{"formula": "SnSb2Te4", "sg": "No. 166", "expt.": "volume = 31.94 Å³/atom (diffraction)", "xc": "LDA", "volume per atom [Å³/atom]": 31}
{"formula": "Nb2AlN3", "sg": "No. 12", "xc": "PBEsol", "lattice parameter a [Å]": 10.36, "unit-cell edge length b [Å]": 2.945, "lattice parameter c [Å]": 8.552, "ρ [g/cm^3]": 7.200, "avg. NN distance rNN [Å]": 2.066, "angle β between the conventional lattice vectors a and c [°]": 115.7}